DFT results

We ran PET-OMat-S (machine-learned potential) on Ir<sub>2</sub>BaSb<sub>2</sub> (I4/mmm, tetragonal) and found that its single-crystal elastic constant C44 is 22.89 GPa, its VRH Poisson's ratio is 0.331, its longitudinal sound speed in the polycrystalline material is 2.997 km s⁻¹, its v<sub>t</sub> (polycrystal) is 1.508 km s⁻¹ and its Θ<sub>D</sub> (elastic) is 170.6 K. When Mo2NbRu2Cu (P4mm) is calculated with GGA-PBEsol, the resistivity ρ at 300 K is 32.1 micro-ohm cm. When Zn<sub>2</sub>Cd<sub>2</sub>MgPbSe<sub>6</sub> (Cm, monoclinic) is calculated with GGA-PBEsol, the ΔE<sub>f</sub> is -0.64 eV/atom. We ran r²SCAN on MgCdCo2O4 (R3m) (remark: not the ground state) and found that its density ρ is 5.172 g/cc, its nearest-neighbor distance averaged over all atoms is 1.982 angstrom, its lattice parameter a is 3.286 angstrom, its cell parameter along the c axis is 32.81 angstrom and its avg. NN distance at the Co site (4 neighbors) is 1.986 angstrom. When InHf<sub>2</sub>N (R-3m, rhombohedral) is calculated with r²SCAN+SOC, the mean atomic volume is 16.7 Å³ per atom. We ran GGA-PBEsol on In<sub>2</sub>AsSb (Pmm2, orthorhombic) and found that its ΔE<sub>f</sub> is -0.12 eV/atom. We ran ωB97X on aluminum arsenate (AlAsO<sub>4</sub>) (Cmmm, orthorhombic) and found that its calculated bandgap energy is 8.81 eV. We ran r²SCAN on Tl<sub>2</sub>ZnSiP<sub>4</sub> (I-42m, tetragonal) and found that its ΔE<sub>f</sub> is -0.09 eV/atom. We ran HSE06 on Cu<sub>2</sub>NiW (P4mm, tetragonal) (remark: without LO-TO splitting) and found that its top zone-centre optical mode is 259 cm^-1. We ran HSE06 on phi-In<sub>2</sub>Ag (I4/mcm, tetragonal) (under biaxial strain of -1.5% in the (110) plane) and found that its mean atomic volume is 22.5 Å³ per atom. In the lab, unstrained In2Ag (I4/mcm) shows a volume of 22.17 Å³/atom (diffraction). We ran r²SCAN on sodium peroxide (NaO) (P6<sub>3</sub>/mmc, hexagonal) and found that its density ρ is 2.669 g/cc, its nearest-neighbor distance averaged over all atoms is 1.965 angstrom, its lattice parameter a is 3.673 angstrom, its cell parameter along the c axis is 8.306 angstrom and its mean radius of the first coordination shell around the oxygen site is 1.558 angstrom. Measurements on NaO (P-62m) find a density of 2.55 g/cm³ (293 K). We ran MACE-MPA-0 (machine-learned potential) on In<sub>3</sub>Co<sub>2</sub>Ti<sub>3</sub> (P-62m, hexagonal) and found that its ΔE<sub>f</sub> is -0.27 eV/atom. When Al<sub>3</sub>InN<sub>3</sub>P (Pm, monoclinic) is calculated with LDA, the calculated bandgap energy is 0.00 eV. When InAg<sub>2</sub>Cu (I4/mmm, tetragonal) is calculated with HSE06, the mean atomic volume is 17.3 Å³ per atom. We ran r²SCAN on chalcopyrite copper gallium telluride (uniaxial strain ε = -3% along [110]) (remark: without LO-TO splitting) and found that its top zone-centre optical mode is 211 cm^-1. We ran HSE06+D3(BJ) on ReNb<sub>2</sub>ZrS<sub>8</sub> (P3m1, trigonal) (under biaxial strain of +1.6% in the (0001) plane) and found that its calculated bandgap energy is 0.00 eV. When Nb4N3 (Cmmm) is calculated with HSE06, the mean atomic volume is 11.7 Å³ per atom. When Ga5Al2SbAs6 (R3m) (+1% uniaxial strain along [11-20]) is calculated with GGA-PBEsol, the mean transverse strain ε<sub>trans</sub> is -0.251 %. We ran TM on Ac<sub>4</sub>AsPH<sub>4</sub>Br<sub>2</sub> (C2/m, monoclinic) and found that its mixing enthalpy with respect to P-3m1 Ac<sub>2</sub>PH<sub>2</sub>Br and P-3m1 Ac<sub>2</sub>AsH<sub>2</sub>Br is 1.385 meV/atom. We ran MACE-MPA-0 (machine-learned potential) on HfSi2 (P6222) and found that its lowest zone-centre optic mode frequency (negative when imaginary) is 95.92 cm^-1. When Mn<sub>2</sub>LaGeSi (I4mm, tetragonal) is calculated with PBEsol+SOC, the electronic DOS in a window of about ±0.2 eV centered on the Fermi energy is 0.637 states/eV per atom, the largest atomic spin magnetic moment is 1.897 μB and the highest atom-resolved orbital moment m<sub>L</sub> in absolute value is 0.027 μB. We ran r²SCAN on copper nitride (Cu<sub>3</sub>N) (P6<sub>3</sub>22, hexagonal) (cell parameters taken from Ni<sub>3</sub>N) (remark: without LO-TO splitting) and found that its top zone-centre optical mode is 625 cm^-1. In the lab, Cu3N (cubic anti-ReO3, Pm-3m) shows a highest zone-centre phonon of 629.1 cm⁻¹ (film, FTIR reflectivity and transmissivity). When zinc-blende SiGe (F-43m, cubic) is calculated with GGA-PBEsol, the isotropic average of the lattice thermal conductivity tensor at room temperature is 113.7 W/mK and the average lattice thermal conductivity of the isotopically pure crystal at room temperature is 157.2 W/mK. When ZrMgBaSe<sub>4</sub> (P4/nbm, tetragonal) is calculated with r²SCAN (remark: without LO-TO splitting), the top zone-centre optical mode is 339 cm^-1. When rock-salt tantalum carbide (uniaxial strain ε = +1.5% along [111]) is calculated with HSE06, the calculated bandgap energy is 0.00 eV. When WVNbTi (F-43m, cubic) (under biaxial strain of +0.75% in the (001) plane) is calculated with r²SCAN+rVV10, the electronic DOS in a window of about ±0.2 eV centered on the Fermi energy is 1.601 states/eV per atom, the average v<sub>F</sub> is 3.859 10⁵ m/s, the strain energy per atom is 1.369 meV/atom and the mean in-plane stress (negative in compression) is 1.886 GPa. When PdFe<sub>4</sub>Cr (F-43m, cubic) is calculated with HSE06, the electronic DOS in a window of about ±0.2 eV centered on the Fermi energy is 0.257 states/eV per atom, the spin polarization near E<sub>F</sub> is 2.46 % and the largest atomic spin magnetic moment is 3.866 μB. When V<sub>4</sub>CP<sub>2</sub>N (P-3m1, trigonal) is calculated with vdW-DF3-opt2, the mean atomic volume is 10.9 Å³ per atom. We ran ωB97X on Ca2MgO3 (P-3m1) and found that its calculated smallest valence-to-conduction band gap at the same k-point is 10.86 eV. We ran GGA-PBEsol on LaAuAl5 (P4/mmm) and found that its resistivity ρ at 300 K is 21.9 micro-ohm cm. We ran HSE06 on K<sub>2</sub>HOCl (P2<sub>1</sub>/m, monoclinic) (uniaxial strain ε = -1% along [001]) and found that its calculated smallest valence-to-conduction band gap at the same k-point is 5.533 eV. We ran GGA-PBEsol on CdBaSe<sub>2</sub>O<sub>6</sub> (R-3, rhombohedral) (remark: doubtful: two programs disagree under PBEsol) and found that its m<sub>e</sub>* is 3.45 m_0.